Simulation summary

With r²SCAN+U, we obtain for Ga4V2O9 (space group #165) a formation energy of -2.3 eV/atom.

With r²SCAN+rVV10, we obtain for HgGe3Si4As2 (space group #5) a shear modulus of 50 GPa and a Young's modulus of 123 GPa.

With HSE06+D3, we obtain for (SF3)(BF4) (space group R3) a net magnetic moment of 0.0 μB/atom.

With r2SCAN meta-GGA, we obtain for Ti2Nb2In (space group #139) a volume of 18 Å³/atom.

With Boltzmann equation in r²SCAN, we obtain for scandium borate (ScBO3) (space group #155) (temperature: 300) a mean lattice thermal conductivity in r2SCAN at 300 K of 11.8 W/(m K), a lattice thermal conductivity in its worst direction at 300 K by the Boltzmann equation in r2SCAN of 11.64 W/(m K), a ratio of the best direction's lattice thermal conductivity to the worst's at 300 K by the Boltzmann equation in r2SCAN of 1.04, a mean width of the phonons, as a share of their frequency, at 300 K by the Boltzmann equation in r2SCAN of 1.20 % and a share of the lattice thermal conductivity that is tunnelling between modes at 300 K by the Boltzmann equation in r2SCAN of 5.00 %. In experiments on ScBO3 (R-3c), the thermal conductivity is 23 W/(m K) (along c, 300 K, absolute steady-state longitudinal heat flow).

With r2SCAN meta-GGA, we obtain for CoGa4Al (space group #140) a volume of 15 Å³/atom.

Calculations on YbHg2 (space group #191) with r²SCAN with the coupling to phonons yield a Sommerfeld coefficient γ in r2SCAN of 6.35 mJ/(mol K²).

Calculations on the (10-12) Sc2TaB6 surface (space group #191) with r2SCAN meta-GGA yield a surface energy of 3.1 J/m2.